| formula | symmetry | system | method | remark | result | measured |
|---|---|---|---|---|---|---|
| Cu₂HgSiSe₂Te₂ | Fmm2 | - | r2SCAN meta-GGA | - | cell volume per atom 25 Å³ per atom | - |
| Ti3Rh5 | P4/mmm | - | r2SCAN meta-GGA | - | cell volume per atom 15 Å³ per atom | Ti3Rh5 (Pbam): volume 14.24 Å³/atom (diffraction) |
| NbZn₂Ga | P4/mmm | - | DFT (PBEsol) | - | minimum optical phonon frequency ω_min at the Γ point (imaginary modes negative) 149.9 cm⁻¹; 300 K lattice-scattering resistivity in the basal plane 6.655 μΩ·cm; phonon-limited electrical resistivity ρc at 300 K 7.424 μΩ·cm; electron-phonon coupling strength λ 0.140; mean free path le of conduction electrons at 300 K 25.29 nm | - |
| PbLaO₂Br | I4mm | - | r2SCAN meta-GGA | without LO-TO splitting | top zone-centre optical mode 433 cm⁻¹ | - |
| Ag2GeS3 | Cc | -1% biaxial strain in the (010) plane | DFT (PBEsol) | - | cell volume per atom 21 Å³ per atom | unstrained Ag2GeS3 (Cmc21): volume 22.06 Å³/atom (diffraction) |
| TiTa2B4 | Immm | - | DFT (PBEsol) | - | electron-phonon resistivity at 300 K 9 μΩ·cm | - |
| 4H-Ag | P6₃/mmc | (0001) biaxial strain, ε = +2% | optB88-vdW | - | minimum optical phonon frequency ω_min at the Γ point (imaginary modes negative) 62.09 cm⁻¹ | - |
| full-Heusler Ba₂AuSb | - | - | TASK | - | calculated lowest direct band-gap energy E_dir 1.749 eV | - |
| BaCaPdO₄ | P2/m | - | vdW-DF3-opt1 | - | bulk modulus B 95 GPa | - |
| W₂IrCu | I4/mmm | - | r2SCAN meta-GGA | without LO-TO splitting | top zone-centre optical mode 217 cm⁻¹ | - |
| CdZn₂S₃ | I4̄m2 | +3% (001) biaxial strain, out-of-plane dimension fixed | HSE06 hybrid DFT | - | calculated VBM–CBM gap 2.6 eV | - |
| ScCu4Cd | F-43m | +1.2% biaxial strain in the (110) plane | HSE06 hybrid DFT | - | cell volume per atom 15 Å³ per atom | - |
| SnInPSe | P3m1 | - | rev-vdW-DF2 | - | minimum optical phonon frequency ω_min at the Γ point (imaginary modes negative) 42.43 cm⁻¹ | - |
| TiVW₂N₂ | Imm2 | - | PBEsol+DMFT | - | calculated VBM–CBM gap 0.0 eV | - |
| Zn₄TaPN₆ | Cm | - | HSE06 hybrid DFT | - | calculated lowest direct band-gap energy E_dir 3.958 eV | - |
| Ta5VN6 | P-6 | - | N12 | - | formation enthalpy -1.1 eV/atom | - |
| TiMo₃S₄Te₄ | P3m1 | uniaxial strain ε = +1% along [112̄0] | HSE06+D3(BJ) | - | cell volume per atom 20 Å³ per atom | - |
| PdNiAuIn | Pmmm | -3% (001) biaxial strain, out-of-plane dimension fixed | AM05 | - | density of electronic states g(E) within roughly 0.2 eV on either side of the Fermi level 0.269 states/eV per atom; strain energy per atom 35.69 meV atom⁻¹; ⟨σ∥⟩ (tension positive) -13.71 GPa | - |
| Cd3PbSeTe3 | R3m | - | DFT (PBEsol) | - | electron effective mass 0.20 m_0 | - |
| ordered Zr₀.₇₅Hf₀.₂₅N | Pmm2 | - | DFT (PBEsol) | - | density of electronic states g(E) within roughly 0.2 eV on either side of the Fermi level 0.260 states/eV per atom; arithmetic mean of the Voigt and Reuss shear moduli 161.2 GPa; E_Hill 402.9 GPa; ν (Hill average) 0.250; longitudinal sound speed in the polycrystalline material 7.318 km s⁻¹; vt (polycrystal) 4.227 km s⁻¹ | - |
| ordered PbGe₀.₂₅Sn₀.₇₅ | Cmm2 | uniaxial strain ε = +2.4% along [001] | r2SCAN meta-GGA | - | density of electronic states g(E) within roughly 0.2 eV on either side of the Fermi level 0.177 states/eV per atom; strain energy per atom 2.062 meV atom⁻¹; longitudinal stress in uniaxial tension (+) or compression (−) 0.705 GPa | - |
| MoSiGe | P3₂12 | (0001) biaxial strain, ε = -0.75% | DFT-LDA | - | calculated VBM–CBM gap 0.0 eV | - |
| Y₄GaSi₃ | Cm | - | MACE-MPA-0 (machine-learned potential) | - | bulk modulus B 75 GPa | - |
| Cu2SiSe3 | Imm2 | at 1 GPa | HSEsol | doubtful | calculated lowest direct band-gap energy E_dir 0.691 eV | - |
| CoPdO₂ | R3̄m | fixed RhPdO₂ cell | r2SCAN meta-GGA | - | average nearest-neighbor distance 2.011 angstrom; mean bond length between the Co site and its 6 nearest neighbours 1.989 angstrom | - |
| SC16 GaAs | Pa-3 | +2% uniaxial strain along [001] | GFN1-xTB (tight binding) | - | strain energy per atom 2.317 meV atom⁻¹; longitudinal stress in uniaxial tension (+) or compression (−) 1.669 GPa | - |
| WO₂ | Fm3̄m | under 5 GPa pressure | mBEEF | - | density of electronic states g(E) within roughly 0.2 eV on either side of the Fermi level 1.492 states/eV per atom; Fermi velocity averaged over the Fermi surface 1.997 10⁵ m/s | - |
| half-Heusler NbIrGe | F4̄3m | - | GW (G₀W₀@HSE06) | - | calculated lowest direct band-gap energy E_dir 1.890 eV | - |
| rock salt BeTe | - | - | RPA@r2SCAN | - | formation enthalpy 0.0 eV/atom | - |
| Zr3SeS5 | R3 | - | r2SCAN+D3(BJ) | - | minimum optical phonon frequency ω_min at the Γ point (imaginary modes negative) 65.59 cm⁻¹ | - |
| MgZn₄SSe₄ | R3m | under 4.5 GPa pressure | PET-OMat-S (machine-learned potential) | - | cell volume per atom 22 Å³ per atom | - |
| CuPtAgAl | F4̄3m | - | HSE06 hybrid DFT | doubtful: the cell is unstable against strain in DFT | elastic stiffness coefficient c11 148.9 GPa; elastic stiffness coefficient c12 153.4 GPa; elastic stiffness coefficient c44 44.77 GPa | - |